Simulation summary

According to DFT-HSE06, indium antimonate [No. 216] has a mean atomic volume of 29.0 Å³ per atom.

At the DFT-PBEsol level, wurtzite cadmium(II) telluride [No. 186] shows a mean atomic volume of 34.3 Å³ per atom. As measured, CdTe (F-43m) has a volume of 34.01 Å³/atom (diffraction).

At the r²SCAN+D3(BJ) level, As4Se4IBr3 [No. 8] shows a mean atomic volume of 27.7 Å³ per atom.

At the MS2 level, antiperovskite Lu3AlC shows a mean atomic volume of 20.5 Å³ per atom.

According to DFT-PBEsol, GaScIn2N4 [No. 8] has a mean atomic volume of 11.5 Å³ per atom.

According to DFT-PBEsol, alpha-GeTe [R3m] (+1% uniaxial strain along [1-100]) has a mean atomic volume of 26.3 Å³ per atom. In experiments on unstrained GeTe (Fm-3m), the volume is 27.16 Å³/atom (diffraction).

According to PET-OMAD-S (machine-learned potential), Rb4HCl2Br [No. 10] (uniaxial strain ∥ [100]: -0.5%) has a mean atomic volume of 34.8 Å³ per atom.

At the DFT-r2SCAN level, V2Mn3Al [No. 65] (uniaxial strain ∥ [100]: +0.8%) (remark: doubtful) shows a mean atomic volume of 13.8 Å³ per atom.

At the PET-OMat-S (machine-learned potential) level, tricobalt nitride [No. 182] shows a mean atomic volume of 9.6 Å³ per atom.

At the AM05 level, SrRuSi3 [No. 107] shows a mean atomic volume of 17.7 Å³ per atom.

According to DFT-r2SCAN, NbCuRhAl [No. 99] has a mean atomic volume of 14.2 Å³ per atom.

According to DFT-r2SCAN, MgYCu4 [No. 216] has a mean atomic volume of 15.3 Å³ per atom.

According to WC, TiTaPtAl3 [No. 38] has a mean atomic volume of 15.6 Å³ per atom.

At the r²SCAN+D3(BJ) level, GaAl5P5As [No. 8] shows a mean atomic volume of 20.6 Å³ per atom.

According to DFT-r2SCAN, BaSr2Mg [P4/mmm] has a mean atomic volume of 49.4 Å³ per atom.

According to MS-PBEl, NbNi3 [No. 59] ((010) in-plane biaxial strain of +1.6%) has a mean atomic volume of 12.3 Å³ per atom. As measured, unstrained NbNi3 (Pmmn) has a volume of 12.44 Å³/atom (diffraction).

At the SCAN level, SnZn3Te4 [No. 215] shows a mean atomic volume of 32.1 Å³ per atom.

At the BEEF-vdW level, BaCdCu2Zn [No. 119] shows a mean atomic volume of 23.3 Å³ per atom.

At the r²SCAN-L level, LuZr3In2 [No. 164] shows a mean atomic volume of 23.3 Å³ per atom.

According to HSE06+D3(BJ), As4O2Se3S [P1] has a mean atomic volume of 20.5 Å³ per atom.

According to DFT-r2SCAN, Hg3SeTe2 [No. 156] has a mean atomic volume of 33.5 Å³ per atom.

According to DFT-r2SCAN, Hg5S2Te3 [Imm2] (remark: doubtful: two programs disagree under PBEsol) has a mean atomic volume of 31.3 Å³ per atom.

At the SCAN level, PtAg3 [No. 221] (at 8 gigapascals) shows a mean atomic volume of 15.6 Å³ per atom.

At the DFT-HSE06 level, CdZnHg2STe3 [Amm2] (-0.8% biaxial strain in the (001) plane) shows a mean atomic volume of 31.0 Å³ per atom.